DFT results

diffusion Monte Carlo on cohesion (with LDA's fixed nodes) gives Be4SiN4 (Pmm2) a DMC cohesive energy of 5.41 eV/atom.

r2SCAN meta-GGA gives IrMgBa2O6 (P6_3mc, #186) (remark: the magnetic order is undecided) a largest atomic magnetic moment of 1.12 μ_B and a saturation magnetisation μ_0M_s of 0.00 T.

r2SCAN meta-GGA gives Ca3YFe4Sn12 (Pm-3n) a largest atomic magnetic moment of 2.32 μ_B, a saturation magnetisation μ_0M_s of 0.00 T, an absolute DOS spin polarization at E_F of 0.00 % and an energy of the lowest non-ferromagnetic order relative to the ferromagnetic state of -29 meV per magnetic atom.

r2SCAN+rVV10 predicts that CaLiB3As (I4/mmm, #139) has a magnetization M of 0.00 Bohr magnetons per atom.

r2SCAN+rVV10 predicts that Th2TeS (P6_3/mmc, #194) has an energy relative to the most stable decomposition products of 36 meV atom⁻¹ and a Fermi-level density of states of 0.87 per eV per atom.

r2SCAN+rVV10 gives B6OS6 (P-3m1, #164) a mean atomic volume of 13.5 Å³/atom.

r2SCAN meta-GGA gives cubic CaTiO3 (Pm-3m) a mean atomic volume of 11.4 Å³/atom. Experimentally, CaTiO3 (Pnma) has a volume of 11.18 Å³/atom (diffraction).

r2SCAN+rVV10 predicts that Ba2MnAuTe2F3 (C2/m) has a D_calc of 6.26 g/cm3, an energy relative to the most stable decomposition products of 75 meV atom⁻¹ and a cohesive energy of 4.57 eV/atom.

r2SCAN+U gives FeNiY2O6 (P2_1/c, #14) a magnetization M of 0.60 Bohr magnetons per atom.

r2SCAN meta-GGA gives BaGeO6S (P-1, #2) a mean atomic volume of 14.7 Å³/atom.

r2SCAN meta-GGA predicts that AlMn4Nb2Ti (P4/mmm, #123) has a formation energy of -0.11 eV/atom.

r2SCAN meta-GGA gives MoCu3O3 (I4/mmm, #139) a magnetization M of 0.00 Bohr magnetons per atom.

the learned potential PET-MAD, at its own relaxed structure and not DFT's predicts that TaTlO3 (P4mm, #99) has a volume after relaxation with a machine learning potential of 13.52 Å³/atom, an E_f (MLIP energies, MLIP-relaxed geometries) of -2.412 eV/atom and a MLIP energy above competing phases (MLIP-relaxed structures) of 75 meV atom⁻¹.

HSE06 hybrid DFT gives B3P3N8 (P-4) a computed E_g of 2.93 eV.

r2SCAN meta-GGA predicts that Ti2C (Fd-3m) has a magnetization M of 0.00 Bohr magnetons per atom.

HSE06 hybrid DFT predicts that AgHf2O6B (P2_1/c, #14) has a magnetization M of 0.00 Bohr magnetons per atom.

r2SCAN meta-GGA gives TiMnNd2O6 (P2_1/c, #14) an elastic shear modulus of 74 GPa and a Young's modulus of 194 GPa.

r2SCAN+U+rVV10 predicts that Ga2CrO5 (P2/m) has a mean atomic volume of 10.5 Å³/atom.

r2SCAN meta-GGA gives Hf2Sc6H15 (123) (Imm2, #44) a surface energy of 1.43 J/m².

r2SCAN+U gives perovskite yttrium chromite a D_calc of 5.73 g/cm3 and an energy relative to the most stable decomposition products of -59 meV atom⁻¹. In experiments on it, the density is 5780 kg/m³.

r2SCAN meta-GGA gives Si2BAs (Pna21) a magnetization M of 0.00 Bohr magnetons per atom.

HSE06 fit to orders, Monte Carlo gives MnF3 (P212121) (transition: Curie) a Curie temperature T_C from exchange parameters fitted to HSE06 energies of magnetic configurations of 12 K.

r2SCAN meta-GGA gives PmUSn3 (P4/mmm) (remark: 4f moments left out; the magnetic order is undecided) a magnetization M of 0.00 Bohr magnetons per atom.

r2SCAN meta-GGA predicts that PtNiV2Si2 (010) (Pmn2_1, #31) has a surface energy of 2.26 J/m².